Computed values

Crystal  Space group  System  Functional  Remark  Result  expt.
Ba2GdInTe5  Cmc2_1  -  GGA-PBEsol  -  lattice parameter along the a axis 4.527 Å; lattice parameter b 20.032 Å; c-axis length 13.927 Å  a = 4.501 Å (153 K, X-ray diffraction, on the paper's own axes)
Y2Mo4O15  P21/c  on the r2SCAN structure  CAM-B3LYP  -  calculated direct gap Eg^dir 8.03 eV  -
marcasite-type OsP2  -  -  HSE06+D3  -  E_form -0.76 eV per atom  formation enthalpy -33 kcal/mol (298 K)
Tm2CdS4 thiospinel  -  -  SCAN  4f levels left out  calculated direct gap Eg^dir 1.55 eV  band gap 2.4 eV (spinel)
AlB2-type VB2  -  -  HSE06+D3  -  single-crystal elastic constant C33 615 GPa; single-crystal elastic constant C44 282 GPa; single-crystal elastic constant C66 339 GPa  -
C15 GdRh2  -  -  AM05  -  lattice parameter along the a axis 7.454 Å  a = 7.525 Å (MgCu2 type)
cubic perovskite BaSnO3  -  -  r²SCANh  -  lattice parameter along the a axis 4.118 Å  a = 4.116 Å (cubic perovskite)
wurtzite MgTe  -  -  HSE  -  V/N 33.7 Å3/atom  volume 32.42 Å³/atom (diffraction)
A15 Mo3Ga  -  -  r²SCAN  -  E_form -0.19 eV per atom  formation enthalpy -66.4 kJ/mol (powder, high-temperature direct synthesis calorimetry)
NiO  Fm-3m  -  revPBE  without LO-TO splitting  ω_max(Γ) 314 cm⁻¹  highest zone-centre phonon 399 cm⁻¹ (at room temperature, by infrared reflectivity, on a single crystal)
millerite (NiS)  -  -  vdW-DF2  -  Ni spin magnetic moment ms 0.00 μ_B  NiS (P63/mmc): ordered moment 1.5 μB (for Ni, just below the first-order magnetic transition)
orthorhombic Ca2Ge  -  r2SCAN-optimized structure  HISS  -  calculated direct gap Eg^dir 0.89 eV  -
vacancy-ordered double perovskite Cs2SnBr6  -  r2SCAN+rVV10 optimized structure  PBE0  -  calculated direct gap Eg^dir 3.07 eV  -
MnI2  P-3m1  -  PBE+U  -  Mn spin magnetic moment ms 4.66 μ_B  ordered moment 4.6 μB (hexagonal, for Mn, neutron diffraction)
AgTe  Pnma  -  GGA-PBE  -  V/N 27.3 Å3/atom  volume 25.74 Å³/atom (diffraction)
BiCdO2Cl  P21/m  -  optB88-vdW  -  lattice parameter along the a axis 6.140 Å; lattice parameter b 4.206 Å; c-axis length 7.610 Å; unit cell parameter beta 100.57 degrees  a = 7.588, b = 4.14, c = 6.059 Å (293 K, powder X-ray diffraction, on the paper's own axes)
YAG (Y3Al5O12)  Ia-3d  -  PBE+D3  -  low-frequency dielectric constant 11.8  static permittivity 10.8 (garnet, ceramic)
orthorhombic NdFeO3  -  -  HSE  4f levels left out  calculated direct gap Eg^dir 3.63 eV  optical gap 2.06 eV (orthorhombic)
PrRu4P12  Im-3  -  AM05  -  E_form -0.75 eV per atom  -
BaCuB2O5  C2  -  PBE0  -  ε_inf 2.90  -
bixbyite In2O3  Ia-3  r2SCAN-optimized structure  r²SCAN with independent particles and HSE06's gap  -  ε_inf 3.96  electronic permittivity 4.08 (single crystal)
Ni2MnIn  Fm-3m  -  r²SCAN+D4  -  lattice parameter along the a axis 6.010 Å  a = 6.067 Å (L2_1 Heusler, cubic, 293 K, X-ray diffraction)
gamma-Ag2WO4  -  -  rev-vdW-DF2  -  lattice parameter along the a axis 9.371 Å  a = 9.35 Å (powder)
Cs2ZnGe3S8  P2_1/c  -  MS2  it relaxed far from the starting structure  lattice parameter along the a axis 7.307 Å; lattice parameter b 16.980 Å; c-axis length 15.668 Å; unit cell parameter beta 122.59 degrees  -
ReB4  P6_3/mmc  -  RPBE  -  single-crystal elastic constant C33 979 GPa; single-crystal elastic constant C44 169 GPa; single-crystal elastic constant C66 216 GPa  -
Fe2CoGa  F-43m  -  r²SCANh  -  V/N 12.0 Å3/atom  Fe2CoGa (Fm-3m): volume 11.99 Å³/atom (diffraction)
ScSI  Pmmn  -  vdW-DF-cx  -  lattice parameter along the a axis 3.867 Å; lattice parameter b 5.060 Å; c-axis length 8.837 Å  -
TaV2 Laves phase  Fd-3m  -  optB88-vdW  -  incompressibility 200 GPa  bulk modulus 194 GPa (resonant ultrasound spectroscopy)
CsCl-type HfRh  -  -  MACE-MPA-0 (a learned potential that was trained on PBE), at its own relaxed structure and not DFT's  -  E_form -0.88 eV per atom  formation enthalpy -192 kJ/mol (give or take 0.023)
IrSi3  P6_3mc  -  revTPSS  -  lattice parameter along the a axis 4.744 Å; c-axis length 6.205 Å  a = 4.354, c = 6.628 Å (hexagonal IrSi3 type, powder)
orthorhombic CaZrO3  -  -  r²SCAN+D3  -  lattice parameter along the a axis 5.755 Å; lattice parameter b 7.986 Å; c-axis length 5.560 Å  a = 5.759, b = 8.007, c = 5.583 Å (diffraction, on the paper's own axes)
LiMgVO4  Cmcm  -  r²SCAN0  -  calculated direct gap Eg^dir 6.47 eV  band gap 3.43 eV (powder, UV-Vis diffuse reflectance)